Calculated properties

Q: What does PBEsol+DMFT give for Co$_5$Ge (Cmmm, #65)?
A: The largest lasting moment of a d shell in the paramagnet is 0.567 μB, the largest instantaneous moment of a d shell is 1.538 μB and the mass enhancement of the quasiparticles is 1.905.

Task: estimate the HSE result for Sc$_4$SbTe$_3$ (P2/c, #13).
Answer: theoretical band gap 0.0 eV

Q: What does GGA-PBEsol give for Sr$_3$PbH$_2$ (Cmcm, #63)?
A: The shear modulus (Hill average) is 18.63 GPa, the Young's modulus (Hill average) is 45.93 GPa, the Poisson's ratio (Hill average) is 0.232, the longitudinal speed of sound in a polycrystal is 3.295 km/s, the transverse speed of sound in a polycrystal is 1.946 km/s and the elastic Debye temperature is 215.2 K.

Q: What does GGA-PBEsol give for Cu6TaVTe8 (P-4m2) (+1% biaxial strain in the (110) plane)?
A: The volume is 25 Å³ per atom.

Q: What does SevenNet-0 (machine-learned potential) give for CuAuSn6 (R-3)?
A: The formation energy is -0.1 eV per atom.

Q: What does revTPSS give for TiVN$_2$ (R$\bar{3}$m, #166)?
A: The density of states within about 0.2 eV of the Fermi level is 0.566 states/eV per atom.

Q: What does vdW-DF-C09 give for ordered Zr$_{0.5}$Ti$_{0.5}$Se$_2$ (P2/m, #10)?
A: The density of states within about 0.2 eV of the Fermi level is 0.156 states/eV per atom.

Task: estimate the GGA-PBEsol result for RbZn$_4$P$_3$ (R$\bar{3}$m, #166).
Answer: volume 20 Å³ per atom
As measured, RbZn4P3 (P4/mmm) has a volume of 20.74 Å³/atom (200 K, diffraction).

Task: estimate the mBJ result for MgZn$_5$S$_6$ (C222, #21).
Answer: onset of strong absorption (10 per μm) 5.089 eV, reflectance at 589 nm 13.53 %, refractive index at 589 nm 2.163, extinction coefficient at 589 nm 0.000, refractive index at 193 nm 3.013 and extinction coefficient at 193 nm 0.769

Task: estimate the HSE12s result for YCu$_2$Sn$_2$ (P4/nmm, #129).
Answer: volume 21 Å³ per atom

Q: What does GGA-PBEsol give for ZnSiO$_3$ (zinc metasilicate) (R32, #155)?
A: The mean electron effective mass is 0.32 electron masses.

Q: What does HSE give for A15 V3Sn (Pm-3n) (-2.4% uniaxial strain along [111])?
A: The volume is 15 Å³ per atom.
Measurements on unstrained V3Sn (Pm-3n) find a volume of 15.44 Å³/atom (diffraction).